compound & symmetry & case & method & remark & result & experiment \\
\hline
CuIrMg₄ & I422, #97 & under 7.5 GPa pressure & vdW-DF-cx & - & average DOS within approximately ±0.2 eV of the Fermi level 0.213 states/eV per atom & - \\
Pt2CoAl3 & P4/mmm & +1.5% uniaxial strain along [110] & DFT (r2SCAN) & - & volume per atom 13.4 Å³/atom & - \\
Pb2Cd2S3Te & Pm & - & r2SCAN+SOC & - & volume per atom 30.3 Å³/atom & - \\
Zr₂HfSiC₄ & P3m1, #156 & under biaxial strain of +1.5% in the (112̄0) plane, other dimensions fixed & DFT-LDA & - & energy relative to the unstrained structure 7.728 meV/atom; half-trace of the in-plane stress tensor (compression negative) 5.597 GPa & - \\
TaAgAl & Imma & - & hybrid DFT (HSE06) & - & volume per atom 16.3 Å³/atom & - \\
Hf2TaCN2 & I4/mmm & - & DFT (PBEsol) & - & ρ × λ parallel to the c axis 21.86 10⁻¹⁶ Ω m² & - \\
Au₂CsF₃ & Immm, #71 & - & DFT (PBEsol) & - & average DOS within approximately ±0.2 eV of the Fermi level 0.282 states/eV per atom & - \\
BeHgCd₂S₄ & Pmm2, #25 & - & hybrid DFT (HSE06) & - & volume per atom 22.3 Å³/atom & - \\
Si₂STe₂Se & Cm, #8 & - & DFT-LDA & - & volume per atom 29.1 Å³/atom & - \\
hcp Au & - & - & EAM (force field) & - & volume per atom 17.0 Å³/atom & volume = 17.77 Å³/atom (diffraction) \\
TiCu₃LiTe₄ & P4̄3m, #215 & under biaxial strain of +4.5% in the (111) plane, other dimensions fixed & HLE16 & doubtful & average ε∞ 6.389; n∞ (orientational average) 2.528 & - \\
NaLiTiF6 & P312 & - & RPA@r2SCAN & - & mixing energy relative to Li₂TiF₆ and Na₂TiF₆ in the P3̄1m structure 19.32 meV/atom & - \\
Zn₂NaRbSb₂ & P3̄m1, #164 & - & r2SCAN+D4 & - & calculated direct band gap 1.001 eV & - \\
Ag₃SeF & R3, #146 & - & SevenNet-0 (machine-learned potential) & - & lowest zone-centre optic mode frequency (negative when imaginary) 49.81 cm-1 & - \\
AlAg₂Au₂ & I4/mmm, #139 & - & hybrid DFT (HSE06) & - & average DOS within approximately ±0.2 eV of the Fermi level 0.225 states/eV per atom & - \\
HgZn₅O₆ & C2/m, #12 & - & r2SCAN+D3(BJ)-ATM & - & ΔHf -1.28 eV per atom & - \\
LaBr₃ & Cmcm, #63 & - & r2SCAN+D3(BJ) & - & volume per atom 31.0 Å³/atom & LaBr3 (P63/m): volume = 30.98 Å³/atom (diffraction) \\
AuBiTe₂ & R3̄m, #166 & - & PET-OMat-S (machine-learned potential) & - & shear modulus (VRH average) 9.19 GPa; Young's modulus (Voigt–Reuss–Hill average) 25.36 GPa; elastic tensor component C11 39.51 GPa; elastic tensor component C12 20.81 GPa; elastic tensor component C13 36.03 GPa; elastic tensor component C33 103.1 GPa & - \\
Ba6Sr2MgCa3 & Imm2 & - & DFT-LDA & doubtful: it includes the strain energy of another functional's geometry & ΔHf 0.03 eV per atom & - \\
ZrKCs₂OH₅ & I4mm, #107 & uniaxial [100] strain of +1% & DFT (r2SCAN) & - & total (electronic + ionic) dielectric constant 9.8 & - \\
ZnMg₂N₂ & I4/mmm, #139 & under 16 GPa pressure & LC-ωPBE & - & calculated direct band gap 6.109 eV & - \\
TaZrVN3 & P-6 & - & DFT (r2SCAN) & - & resistivity ρ at 300 K 56.0 μΩ cm & - \\
TaWMo2As4 & Amm2 & - & hybrid DFT (HSE06) & doubtful: it includes the strain energy of another functional's geometry & ΔHf -0.31 eV per atom & - \\
B₅PAs₃Sb & R3m, #160 & - & DFT (r2SCAN) & - & ΔHf -0.02 eV per atom & - \\